La3HgO (space group Imma) by the Boltzmann equation for a metal (r2SCAN, scaled by Ziman's formula, with PBEsol's spin-orbit correction) → r2SCAN Ziman electron-phonon resistivity at 77 K, SOC-corrected where applicable 14.00 μΩ-cm
Gd3AuO6 (space group P-1) by Boltzmann equation in r2SCAN → relative coherence contribution to the lattice thermal conductivity at room temperature (BTE, r2SCAN) 4.88 %, mean relative phonon linewidth at room temperature (r2SCAN) 3.3 %
Mg3ZnO4 (space group Pm-3m) by r2SCAN+rVV10 → crystal density 4.49 g/cm3, formation energy with respect to competing phases 17 meV/atom, cohesive energy (E_coh) 4.98 eV/atom
V3Te2 (space group I4/mmm) by r2SCAN+rVV10 → intermediate principal plasma energy normalized to the largest 0.98, total solar absorptance of a smooth, flat surface 48 %, daylight transmittance at a film thickness of 10 nm 22 %, −ε′/ε″ (1550 nm) 0.00, spectral reflectance at 1550 nm 56 %, polarised reflectance contrast ΔR at 1550 nm 22 points
BiAsO4 (space group P21/c) by DD-r2SCANH with spin-orbit coupling → offset of the lowest direct gap above the band gap computed with DD-r²SCANH 0.10 eV
La2SiO5 (space group P21/c) by HSE06 hybrid DFT → theoretical smallest direct band-gap energy Eg,dir 6.30 eV, theoretical fundamental gap including spin–orbit effects 6.22 eV; vs experiment: optical gap = 4.94 eV (undoped, indirect Tauc plot, diffuse reflectance)
HgCdTeSe (space group R3m) by r2SCAN+rVV10 → modulus of elasticity in shear 13 GPa, Young's modulus of elasticity 37 GPa
Rb2Zn3SiP4 (space group C222) by Boltzmann equation in r2SCAN+rVV10 → relative coherence contribution to the lattice thermal conductivity at room temperature (BTE, r2SCAN) 7.54 %, max-to-min anisotropy ratio of the phonon thermal conductivity at room temperature from r²SCAN BTE calculations 1.73, r2SCAN BTE phonon thermal conductivity κph in the direction of poorest heat conduction at room temperature 1.30 W m⁻¹ K⁻¹, average phonon linewidth-to-frequency ratio at room temperature from the Boltzmann transport equation with r2SCAN 2.52 %, mean phonon thermal conductivity κph at room temperature calculated using r2SCAN with van der Waals corrections 1.93 W m⁻¹ K⁻¹
chalcopyrite MgSiP2 (space group I-42d), gap: G0W0, wavelength: 589, thickness: 500 by an independent-particle absorption spectrum (r2SCAN, shifted to G0W0's gap) → theoretical absorption onset relative to the band gap 0.87 eV, refractive index at 589 nm 2.88, birefringence at 589 nm 0.033
1:2 ordered perovskite Ba3MgNb2O9 by DD-r2SCANH with spin-orbit coupling → offset of the lowest direct gap above the band gap computed with DD-r²SCANH 0.22 eV
BaMg4Si3 (space group P4/mmm), gap: HSE06 by Meep, on r2SCAN → reticle-induced offset in best focus between two pitches 17.2 nm, image contrast of the mask's dense lines 93.5 %
CaAg3Ge (space group P4/nmm) by r2SCAN+rVV10 → ωp (E ∥ a) 3.57 eV, plasma frequency along the b axis 3.57 eV, Drude plasma frequency for E ∥ c 5.22 eV, largest principal plasma frequency 5.22 eV
GeS2 (space group P42/nmc) by HSE06+D3 → enthalpy of formation -0.38 eV/atom; vs experiment: GeS2 (P21/c): formation enthalpy = -125 kJ/mol (at 298 K, by fluorine bomb calorimetry)
Sc2TiO5 (space group Cmc21) by r2SCAN meta-GGA → crystal density 3.63 g/cm3, formation energy with respect to competing phases -6 meV/atom, cohesive energy (E_coh) 7.02 eV/atom
CuMn2S4(111) slab (space group Fd-3m) by r2SCAN meta-GGA → workfunction 4.54 eV
Heusler MgNi2Sb by r2SCAN meta-GGA → modulus of elasticity in shear 46 GPa, Young's modulus of elasticity 123 GPa
LiCaP(001) slab (space group Pnma) by r2SCAN+U → γ_surf 0.93 J/m2
Cd2SnSiN4 (space group Pmn21) by HSE06 hybrid DFT → κL along the highest-κL direction (BTE, HSE06, 300 K) 25.01 W m⁻¹ K⁻¹
Sr2RhCu (space group P63/mmc) by vdW-DF3-opt2 → average volume per atom 30.2 A^3/atom
InTa3O9 (space group P21/m), (10-2) surface by r2SCAN+rVV10 → γ_surf 1.05 J/m2
PbTi2O6 (space group C2/m) by HSE06 hybrid DFT → net magnetization 0.00 μB per atom
PdTiF6 (space group R-3), (10-11) surface by r2SCAN meta-GGA → γ_surf 0.45 J/m2
Y2Rh3In5 (space group Cmc21) by r2SCAN meta-GGA → net magnetization 0.00 μB per atom
sulvanite-type Cu3VTe4 (space group P-43m), temperature: 600, carriers: electrons, doping: 19 by r2SCAN meta-GGA → AMSET-calculated n-type mobility at 600 K along the axis with the second-highest mobility 10 cm²/Vs, relative contribution of polar optical phonons to electron scattering in the pure crystal at 600 K 85 %, Fröhlich scattering rate for electrons in the pristine material at 600 K 53.4 per ps, μn from AMSET at 600 K and 10¹⁹ electrons/cm³ 7 cm²/Vs, AMSET n-type conductivity at 600 K for n = 10¹⁹ cm⁻³ 11 S/cm, n-type PF_max at 600 K (AMSET, best axis) 38.7 μW/(cm K²)
Cu2Te (space group C2/m) by r2SCAN+rVV10 → average volume per atom 18.7 A^3/atom
Fe5Co4 (space group I4/mmm) by r2SCAN meta-GGA → net magnetization 2.39 μB per atom
Ba2CdAsP (space group Cmc21), gap: own, wavelength: 589, thickness: 500 by r2SCAN meta-GGA → theoretical absorption onset relative to the band gap 0.30 eV, theoretical Kane energy EP of the lowest direct interband transition 0.40 eV, refractive index at 589 nm 3.77, birefringence at 589 nm 0.223
La2Al17 (space group R-3m) by phonons alone in r2SCAN, at 300 K → electron mean free path λ at room temperature (r2SCAN, with any SOC correction) 5.4 nm, intrinsic (phonon-limited) resistivity ρe-ph at room temperature (r²SCAN plus SOC correction, if any) 25.68 μΩ-cm
ThMnSi2 (space group Cmcm) by r2SCAN+DMFT at 600 K with a fixed double counting → resistivity change with the assumed scattering rate scaled by 0.1 16 %, thermoelectric power factor S²σ of the paramagnetic phase at 600 K from DMFT 0.5 μW/(cm K²), electronic contribution to the thermal conductivity of the paramagnetic phase at 600 K (DMFT) 11.5 W m⁻¹ K⁻¹
SrCo2Ge2 (space group I4/mmm) by r2SCAN+rVV10 (remark: the magnetic order is undecided) → maximum on-site magnetic moment 0.73 μB, spontaneous magnetization 0.00 T, absolute DOS spin polarization at EF 0.00 %, energy of the lowest non-ferromagnetic order relative to the ferromagnetic state -3 meV per magnetic atom
LiGdCl4 (space group I41/a) by r2SCAN meta-GGA → K0 42 GPa
Zn2Si2AsP3 (space group C2) by r2SCAN meta-GGA → crystal density 3.77 g/cm3, formation energy with respect to competing phases 4 meV/atom, cohesive energy (E_coh) 3.53 eV/atom